r2SCAN-L run on PdSn2 [Fm-3m] finished: formation energy = -0.30 eV per atom; vs measured: PdSn2 (I41/acd): formation enthalpy = -150 kJ/mol (at 300 K, by direct drop calorimetry)
HISS run on chalcopyrite CdSnAs2, under uniaxial strain of +2% in the [110] direction finished: calculated smallest direct gap = 0.558 eV; vs measured: unstrained CdSnAs2 (I-42d): band gap = 0.26 eV
MACE-MPA-0 (machine-learned potential) run on ZrGaAl2 [I4/mmm] finished: lowest optical phonon at the zone centre (negative if imaginary) = 72.22 cm⁻¹
RS-DDH run on Ga2Al3P3As2 [Imm2], pressure: 3 GPa finished: calculated smallest direct gap = 2.182 eV
HSE06 run on NbV2Al3 [C2/m] finished: volume = 14.9 Å³ per atom
PBEsol run on MgZn2S3 [P3m1] finished: volume = 20.3 Å³ per atom
OFR2 run on Na3LuO3 [Pm-3m] finished: formation energy = -2.15 eV per atom
r2SCAN run on Mg2InSbN4 [Pmn21] finished: volume = 13.9 Å³ per atom
HSE06 run on KNa2BiBr6 [R3], (0001)-plane biaxial strain: +0.8% (remark: without LO-TO splitting) finished: highest zone-center phonon = 161 cm⁻¹
SevenNet-0 (machine-learned potential) run on SrAl2O4 [P21/m] finished: volume = 11.4 Å³ per atom; vs measured: SrAl2O4 (P21): volume = 13.71 Å³/atom (diffraction)
r2SCAN run on InAlO3 [R3m], under uniaxial strain of +1% in the [11-20] direction finished: lattice constant c = 17.90 Å, density = 5.767 g/cm³, mean distance to the nearest neighbour = 1.934 Å, shortest distance from In to its first shell of neighbours = 2.160 Å, longest distance from In to its first shell of neighbours = 2.190 Å, mean transverse strain = -0.326 %
PBEsol run on Ba2Mg2SeS3 [Pmm2], +2% axial strain along [001] at fixed cross-section finished: energy relative to the unstrained cell = 2.925 meV/atom, uniaxial stress, positive in tension = 1.789 GPa
SevenNet-0 (machine-learned potential) run on BeGa2SiN4 [I-42m] finished: formation energy = -0.86 eV per atom
PBEsol run on MgZnSe2 [R3m] finished: electron effective mass = 0.12 electron masses
HSEsol run on V3N [P6322], in the unit cell of W3N finished: lowest optical phonon at the zone centre (negative if imaginary) = -111.2 cm⁻¹
PBEsol run on Sc3PdAl3Si2 [P-62m] finished: phonon-limited resistivity at 300 K = 38.5 μΩ cm